| Compound | Symmetry | Case | Functional | Remark | Total magnetic moment per atom [μB per atom] | measured |
|---|---|---|---|---|---|---|
| CrCsTe<sub>2</sub> | No. 160 | - | AK13 | - | 0.75 | - |
| MoCrN<sub>2</sub> | No. 123 | - | r²SCAN | doubtful | 0.35 | - |
| Au<sub>2</sub>Cr | No. 139 | uniaxial ε_[001] = +2.4%, ε<sub>⊥</sub> = 0 | HSE06 | - | 0.00 | - |
| InMnAgTe<sub>3</sub> | No. 8 | parallel magnetic moments | PBEsol+U | - | 0.83 | - |
| MnKRbF<sub>6</sub> | No. 216 | ↑↑↓↓ spin order | r²SCAN | - | 0.00 | - |
| NiCo<sub>4</sub>Fe<sub>5</sub> | No. 83 | - | GGA-PBEsol | - | 2.11 | NiCo4Fe5 (alloy, Im-3m): saturation moment per atom = 2.126 μB (300 K, VSM saturation at room temperature) |
| Co<sub>3</sub>Ni | No. 129 | - | GGA-PBEsol | - | 1.36 | - |
| FeRh<sub>4</sub>La<sub>2</sub>P<sub>3</sub> | No. 115 | - | HSE03 | - | 0.33 | - |
| gallium iron oxide (FeGaO<sub>3</sub>) | No. 194 | ↑↑↓↓ spin order | HSE06 | - | 0.00 | FeGaO3 (orthorhombic Pc2_1n, Pna21): saturation moment per atom = 0.09 μB (ceramic, 5 K, vibrating sample magnetometry) |
| GaPdIrFe | No. 216 | - | optB88-vdW | doubtful | 0.84 | - |
| CoPuC<sub>2</sub> | No. 38 | (001) plane strained biaxially by +1.5% | LDA | - | 1.17 | - |
| NiV<sub>4</sub>InSe<sub>8</sub> | No. 216 | - | r²SCAN | doubtful | 0.50 | - |
| AlFe<sub>4</sub>Hf | No. 216 | ↑↑↓↓ spin order | GGA-PBEsol | - | 0.00 | - |
| CuMnYAs<sub>2</sub> | No. 119 | constrained to the YMnCuP<sub>2</sub> lattice | MS1 | - | 0.38 | - |
| HfFe2Pd9 | P4/mmm | - | HSE12s | - | 0.77 | - |
| AlCu<sub>2</sub>Co<sub>2</sub>Ir | No. 44 | at 6 GPa | GGA-PBEsol | - | 0.42 | - |